DFT results

| Compound | Space group | Case | Functional | Remark | Magnetic moment [Bohr magnetons per atom] | experiment |
|---|---|---|---|---|---|---|
| SnFe5 | C2/m | (110) face, slab thickness = 14.2 Å | PBEsol | - | 1.97 | - |
| Pt4Co5 | - | (110) slab, around 11 Å thick, {100} surface in the parent cubic setting, substitutional Fe on the outermost Co sites | r2SCAN | - | 1.40 | - |
| samarium oxysulfide | P-3m1 | - | PBEsol+U+SOC | - | 1.98 | - |
| FeZnNa2F6 | Amm2 | - | optPBE-vdW | - | 0.40 | - |
| PtNi | P3m1 | - | HSE06 | - | 0.68 | Ni0.5Pt0.5 (alloy, Fm-3m): saturation moment per atom 0.22 μB (average moment per atom) |
| VCs2F4 | I4/mmm | (100) face, slab thickness = 8.5 Å | HSE03 | not the ground state | 0.43 | - |
| Ni2PdCo | P4/mmm | (110) face, slab thickness = 7.3 Å | HSE12s | doubtful: the cells may be in different spin or electronic states, so their differences needn't come from the stated change | 1.12 | - |
| Co2Zr3Mg | P4/mmm | (110) face, slab thickness = 8.6 Å | LDA | - | 0.00 | - |
| Cu4Pd5V | P4/mmm | (110) face, slab thickness = 8.5 Å | EV93 | - | 0.19 | - |
| Y3MnAl3Ge2 | P-62m | - | PBEsol | - | 0.18 | - |
| VMg2I6 | C2/m | - | r2SCAN+rVV10 | - | 0.33 | - |
| TlVF2 | - | (11-20) slab, slab thickness of about 10 Å, indexed in the ordered cell, Tl atoms nearest the surface replaced with Al | r2SCAN | - | 0.77 | - |